Crystal	Symmetry	experiment	Method	Remark	Result
Al₂CoCuO₆	R3	-	r2SCAN+U	-	maximum local magnetic moment 1.00 Bohr magnetons; μ_0M_s 0.00 T; energy advantage of parallel spin alignment over the best alternative arrangement -2 meV per magnetic atom
Ni₂CoRe	Cmcm	-	DFT (r2SCAN)	-	maximum local magnetic moment 1.58 Bohr magnetons; μ_0M_s 0.00 T; magnitude of the spin polarization at the Fermi level 0.00 %; energy advantage of parallel spin alignment over the best alternative arrangement -48 meV per magnetic atom
Ni2PtS	I4/mmm	-	DFT (r2SCAN)	the magnetic order is undecided	maximum local magnetic moment 0.55 Bohr magnetons; μ_0M_s 0.00 T; magnitude of the spin polarization at the Fermi level 0.00 %; energy advantage of parallel spin alignment over the best alternative arrangement -1 meV per magnetic atom
Os2VGe	Fm-3m	-	r2SCAN+rVV10	-	maximum local magnetic moment 0.99 Bohr magnetons; μ_0M_s 0.22 T; magnitude of the spin polarization at the Fermi level 97 %; energy advantage of parallel spin alignment over the best alternative arrangement 11 meV per magnetic atom
Ga₃Zn₃O₈	R3̄m	-	DFT (r2SCAN)	-	maximum local magnetic moment 0.15 Bohr magnetons; μ_0M_s 0.08 T
HfAgF₇	P2₁	-	r2SCAN+rVV10	-	maximum local magnetic moment 1.00 Bohr magnetons; μ_0M_s 0.00 T; energy advantage of parallel spin alignment over the best alternative arrangement -2 meV per magnetic atom
AlFeLi₂O₄	C222₁	-	r2SCANh	-	maximum local magnetic moment 3.79 Bohr magnetons; μ_0M_s 0.00 T; energy advantage of parallel spin alignment over the best alternative arrangement -5 meV per magnetic atom
Fe₃Se₄ (triiron tetraselenide)	C2/m	ordered moment 2.89 μB (monoclinic Cr3S4 type, powder, for Fe, 4.2 K, neutron diffraction), saturation magnetisation 0.101 T (monoclinic, NiAs type with ordered vacancies, single crystal, 90 K, torque)	DFT (r2SCAN)	the magnetic order is undecided	maximum local magnetic moment 3.30 Bohr magnetons; μ_0M_s 0.00 T; magnitude of the spin polarization at the Fermi level 0.00 %; energy advantage of parallel spin alignment over the best alternative arrangement -158 meV per magnetic atom
Mg35Mn4GeO40	Cm	-	r2SCAN+U	-	maximum local magnetic moment 4.22 Bohr magnetons; energy advantage of parallel spin alignment over the best alternative arrangement -23 meV per magnetic atom
VRhCuO₆	P4̄2₁m	-	DFT (r2SCAN)	-	maximum local magnetic moment 0.81 Bohr magnetons; μ_0M_s 0.00 T; magnitude of the spin polarization at the Fermi level 0.00 %; energy advantage of parallel spin alignment over the best alternative arrangement -56 meV per magnetic atom
MgCu4Sn-type Ni₄MgNd	-	-	DFT (r2SCAN)	4f moments left out; the magnetic order is undecided	maximum local magnetic moment 0.22 Bohr magnetons; μ_0M_s 0.09 T; magnitude of the spin polarization at the Fermi level 49 %; energy advantage of parallel spin alignment over the best alternative arrangement 2 meV per magnetic atom
BiV2O4	Cc	-	DFT (r2SCAN)	the magnetic order is undecided	maximum local magnetic moment 0.82 Bohr magnetons; μ_0M_s 0.23 T; magnitude of the spin polarization at the Fermi level 84 %; energy advantage of parallel spin alignment over the best alternative arrangement 0.0 meV per magnetic atom
CrBaNa₂O₅	I4/mcm	-	DFT (r2SCAN)	the magnetic order is undecided	maximum local magnetic moment 0.08 Bohr magnetons; μ_0M_s 0.00 T; magnitude of the spin polarization at the Fermi level 94 %; energy advantage of parallel spin alignment over the best alternative arrangement 0.0 meV per magnetic atom
BiGd₂O₂	I4/mmm	-	r2SCAN+rVV10	-	maximum local magnetic moment 6.84 Bohr magnetons; μ_0M_s 0.00 T; magnitude of the spin polarization at the Fermi level 0.00 %; energy advantage of parallel spin alignment over the best alternative arrangement -9 meV per magnetic atom
Th7Mo2O16	I4/mmm	-	DFT (r2SCAN)	-	maximum local magnetic moment 0.59 Bohr magnetons; μ_0M_s 0.00 T; energy advantage of parallel spin alignment over the best alternative arrangement -78.5 meV per magnetic atom
(H3O)PbFe5(HSO4)6(SO4)6	P1	-	r2SCAN+U+rVV10	the magnetic order is undecided	maximum local magnetic moment 4.04 Bohr magnetons
LiMnO₂ (lithium manganese(III) oxide)	P2₁/c	LiMnO2 (Pmmn): ordered moment 3.69 μB (for Mn, 11 K, neutron powder diffraction)	r2SCAN+U	-	maximum local magnetic moment 3.37 Bohr magnetons; μ_0M_s 0.00 T; energy advantage of parallel spin alignment over the best alternative arrangement -19 meV per magnetic atom
Pt₂Ni₉W	Immm	-	DFT (r2SCAN)	-	maximum local magnetic moment 0.86 Bohr magnetons; μ_0M_s 0.41 T; magnitude of the spin polarization at the Fermi level 71 %; energy advantage of parallel spin alignment over the best alternative arrangement 8 meV per magnetic atom
Co₂TlO₄	P2₁/m	-	DFT (r2SCAN)	the magnetic order is undecided	maximum local magnetic moment 0.35 Bohr magnetons; μ_0M_s 0.00 T; magnitude of the spin polarization at the Fermi level 0.00 %; energy advantage of parallel spin alignment over the best alternative arrangement -1.4 meV per magnetic atom
EuB₂O₄ (europium(II) metaborate)	Pccn	-	DFT (r2SCAN)	the magnetic order is undecided	maximum local magnetic moment 6.72 Bohr magnetons; μ_0M_s 1.02 T; energy advantage of parallel spin alignment over the best alternative arrangement 0.0 meV per magnetic atom
pyrochlore V₂Lu₂O₇	-	ordered moment 0.95 μB (powder, for V, 5 K, SQUID saturation moment per V), net moment 0.176 μB/atom (at 5 K, by magnetisation measurements, on a polycrystal)	r2SCANh	-	maximum local magnetic moment 0.83 Bohr magnetons; μ_0M_s 0.19 T; energy advantage of parallel spin alignment over the best alternative arrangement 7 meV per magnetic atom
TiCrBa₄S₈	Pmc2₁	-	DFT (r2SCAN)	the magnetic order is undecided	maximum local magnetic moment 1.76 Bohr magnetons; μ_0M_s 0.06 T; energy advantage of parallel spin alignment over the best alternative arrangement 0.0 meV per magnetic atom
Sn₂ZnCo₃	P6/mmm	-	DFT (r2SCAN)	-	maximum local magnetic moment 1.61 Bohr magnetons; μ_0M_s 0.51 T; magnitude of the spin polarization at the Fermi level 63 %; energy advantage of parallel spin alignment over the best alternative arrangement 5 meV per magnetic atom
MgMo2O4	Fd-3m	-	r2SCAN+U	-	maximum local magnetic moment 1.75 Bohr magnetons; μ_0M_s 0.00 T; energy advantage of parallel spin alignment over the best alternative arrangement -217 meV per magnetic atom
Cu₇IrNi₁₄Co₁₈	R3m	-	DFT (r2SCAN)	the magnetic order is undecided	maximum local magnetic moment 2.00 Bohr magnetons; μ_0M_s 1.15 T; magnitude of the spin polarization at the Fermi level 54 %; energy advantage of parallel spin alignment over the best alternative arrangement 0.0 meV per magnetic atom
Sn₂Ti₆Hf₃C₆Sb₄	P3̄1m	-	DFT (r2SCAN)	the magnetic order is undecided	maximum local magnetic moment 0.08 Bohr magnetons; μ_0M_s 0.02 T; magnitude of the spin polarization at the Fermi level 15 %
GdNaCs₂H₆	Fm3̄m	-	r2SCAN+rVV10	the magnetic order is undecided	maximum local magnetic moment 6.84 Bohr magnetons; μ_0M_s 0.00 T; energy advantage of parallel spin alignment over the best alternative arrangement 0.0 meV per magnetic atom
WSn₁₅Ca₁₆O₄₈	R3	-	B3LYP	the magnetic order is undecided	maximum local magnetic moment 0.83 Bohr magnetons; μ_0M_s 0.02 T
PtFe₃C	Pm3̄m	-	DFT (r2SCAN)	-	maximum local magnetic moment 2.66 Bohr magnetons; μ_0M_s 1.77 T; magnitude of the spin polarization at the Fermi level 59 %; energy advantage of parallel spin alignment over the best alternative arrangement 22 meV per magnetic atom
La5Ni2PtGa2Si3BrF	R3m	-	r2SCAN+rVV10	the magnetic order is undecided	maximum local magnetic moment 0.13 Bohr magnetons; μ_0M_s 0.01 T; magnitude of the spin polarization at the Fermi level 22 %; energy advantage of parallel spin alignment over the best alternative arrangement 3.5 meV per magnetic atom
Mn₅GeB₂	I4/mcm	-	revTPSS	-	maximum local magnetic moment 1.86 Bohr magnetons; μ_0M_s 1.24 T; magnitude of the spin polarization at the Fermi level 33 %; energy advantage of parallel spin alignment over the best alternative arrangement 65 meV per magnetic atom
PdNi₃	P2/m	Ni0.75Pd0.25 (alloy, Fm-3m): saturation moment per atom 0.59 μB	DFT (r2SCAN)	-	maximum local magnetic moment 0.89 Bohr magnetons; μ_0M_s 0.66 T; magnitude of the spin polarization at the Fermi level 72 %; energy advantage of parallel spin alignment over the best alternative arrangement 15 meV per magnetic atom